Calculated properties

crystal  space group  system  theory  result  experiment
Li2CaCrC2H2  #194  -  r2SCAN meta-GGA  formation energy -0.14 eV atom⁻¹  -
Ta7Ge4  #12  -  r2SCAN meta-GGA  formation energy -0.37 eV atom⁻¹  -
CuFeO(AsO4)  #15  -  r2SCAN meta-GGA  largest atomic magnetic moment 3.89 μB; μ_0M_s 0.00 T; E(lowest non-FM order) − E(FM) -73 meV per magnetic atom  -
Ca2SnS4  #70  -  r2SCAN+rVV10  calculated density 2.94 g cm⁻³; cohesive energy E_c 4.44 eV atom⁻¹  Ca2SnS4 (orthorhombic, Pnma): density = 2.9256 g/cm³ (calculated from X-ray cell)
BaCu2S2  I41/amd  -  r2SCAN meta-GGA  volume 25.0 A^3/atom  BaCu2S2 (Pnma): volume = 19.67 Å³/atom (diffraction)
UReO6  #14  -  r2SCAN+rVV10  formation energy -2.37 eV atom⁻¹  -
Ra3BaBi2O9  #2  without spin polarization  r2SCAN meta-GGA  volume 18.1 A^3/atom  -
NbWMn6  P4/mmm  -  r2SCAN meta-GGA  volume 14.8 A^3/atom  -
Ca2CoO4  #62  -  r2SCAN meta-GGA  largest atomic magnetic moment 2.94 μB; μ_0M_s 0.00 T; E(lowest non-FM order) − E(FM) -7.1 meV per magnetic atom  -
RbBaHgSb  #129  donors: 5, acceptors: 5, bias: 0.3  HSE06 with spin-orbit coupling, on the junction's k-mesh  computed SOC-included band gap of the junction's host crystal 1.09 eV  -
Ni3Pd4Cu  #166  -  r2SCAN meta-GGA  formation energy 0.03 eV atom⁻¹  -
Al2ZrO5  #55  -  r2SCAN meta-GGA  G-modulus 67 GPa; Young's modulus E 178 GPa  -
YIn3O3  Cmc21  -  r2SCAN meta-GGA  calculated density 6.17 g cm⁻³; ΔE vs. competing phases 49 meV per atom; cohesive energy E_c 4.83 eV atom⁻¹; DOS at the Fermi level 0.11 per eV per atom  -
Cs3Au3Bi2  #12  -  HSE06 hybrid DFT  computed minimum vertical gap between the valence and conduction bands 1.49 eV; computed band gap with SOC 1.21 eV  -
CuFeHf2O6  #2  -  r2SCAN+U  largest atomic magnetic moment 3.97 μB; μ_0M_s 0.00 T; E(lowest non-FM order) − E(FM) -23 meV per magnetic atom  -
AgGaSnO2  #12  -  r2SCAN+rVV10  formation energy -1.22 eV atom⁻¹  -
V9Cr3Ni4  #111  -  DFT (PBEsol)  total magnetic moment per atom 0.12 μB/atom  -
Ta2MoC2  #71  -  r2SCAN meta-GGA  computed E_g 0.00 eV  -
Cs10MoAs14O3SI2  #1  without spin polarization  r2SCAN+rVV10  volume 36.4 A^3/atom  -
NiTiSiO5  #11  -  r2SCAN+U  calculated density 3.78 g cm⁻³; ΔE vs. competing phases 21 meV per atom  -
LiVWO6  #2  -  r2SCAN+rVV10  formation energy -2.45 eV atom⁻¹  -
La12CoNi6  #204  double counting: fixed, bands: pbesol, kelvin: 600  PBEsol+DMFT at 600 K with a fixed double counting, paramagnetic  DMFT spectral gap in the paramagnetic state 0.0 eV; ratio of the DMFT effective mass to the band mass 2.03; DMFT-calculated electronic heat capacity coefficient per f.u. 98.1 mJ/(mol K²); largest dynamically screened local magnetic moment along a single axis in the paramagnetic phase (DMFT) 1.57 μB; max. local √⟨m_z²⟩ (DMFT) 1.87 μB  -
dicalcium stannide  #129  -  r2SCAN meta-GGA  calculated density 3.30 g cm⁻³; ΔE vs. competing phases 94 meV per atom; cohesive energy E_c 3.15 eV atom⁻¹  Ca2Sn (Pnma): density = 3.47 g/cm³ (single crystal, 273 K)
cubic cadmium(II) fluoride  -  -  r2SCAN meta-GGA  formation energy -2.50 eV atom⁻¹  formation enthalpy = -2.42 eV/atom (298 K, fluorine bomb calorimetry)
NbMo4N3  C2/m  -  r2SCAN meta-GGA  G-modulus 150.1 GPa; Young's modulus E 386 GPa  -
Cu20Zn3Be7O40  P3m1  -  r2SCAN meta-GGA  G-modulus 91 GPa; Young's modulus E 236 GPa  -
TiMoC2  #194  -  r2SCAN meta-GGA  K_0 317 GPa  -
copper(I) orthovanadate  #121  -  r2SCAN+U+rVV10  formation energy -1.33 eV atom⁻¹  -
Mn2Co3NiSi3  #193  -  r2SCAN meta-GGA  stabilisation energy of spiral magnetic order with respect to the lowest-energy collinear order 0.0 meV per magnetic atom; twist rate of the spin spiral 0 ° per nm; deviation from collinearity of the nearest mutually rotated spins in the spin spiral 0.00 deg  -
CsCu2F6  #141  -  r2SCAN+rVV10  formation energy -2.17 eV atom⁻¹  -
cubic SrVO3  Pm-3m  -  r2SCAN meta-GGA  calculated density 5.47 g cm⁻³; ΔE vs. competing phases -15 meV per atom; cohesive energy E_c 6.04 eV atom⁻¹; DOS at the Fermi level 0.27 per eV per atom  -
SnGeSe3  #12  -  rev-vdW-DF2  formation energy -0.28 eV atom⁻¹  -